crystal & symmetry & case & observed & method & result \\
\hline
hexagonal La$_{2}$O$_{3}$ & No. 164 & +1% uniaxial strain parallel to [11$\bar{2}$0] & unstrained La2O3 (P-3m1): density 6.51 g/cm³ (theoretical full density); unstrained La2O3 (hexagonal, P-3m1): a = 3.945, c = 6.151 Å & GGA-PBEsol & unit-cell edge length a 3.897 Å; length of lattice vector c 6.021 Å; mass density 6.777 g/cm³; mean NN distance 2.413 Å; min. La–1NN distance 2.351 Å; d$_{max}$ from La to its first coordination shell 2.718 Å \\
C$_{4}$H$_{2}$N$_{2}$O$_{4}$ & No. 14 & at p = 6 GPa & C4H2N2O4 (P21/c): a = 5.163 Å (single crystal, 293 K, single-crystal X-ray diffraction, on the paper's own axes) & r²SCAN+D3(BJ) & unit-cell edge length a 4.745 Å; lattice parameter b 8.291 Å; length of lattice vector c 6.053 Å; mass density 2.392 g/cm³; mean NN distance 1.152 Å; min. C–1NN distance 1.210 Å \\
GaAl$_{3}$P$_{2}$Sb$_{2}$ & No. 38 & -1% uniaxial strain parallel to [001] & - & HSE06 hybrid DFT & unit-cell edge length a 4.119 Å; lattice parameter b 8.237 Å; length of lattice vector c 11.54 Å; mass density 3.870 g/cm³; mean NN distance 2.470 Å; min. P–1NN distance 2.423 Å \\
AsOFCl$_{2}$ & No. 14 & at p = 2 GPa & - & r²SCAN+D3(BJ) & unit-cell edge length a 8.977 Å; lattice parameter b 5.536 Å; length of lattice vector c 8.865 Å; mass density 3.062 g/cm³; mean NN distance 1.826 Å; min. O–1NN distance 1.618 Å \\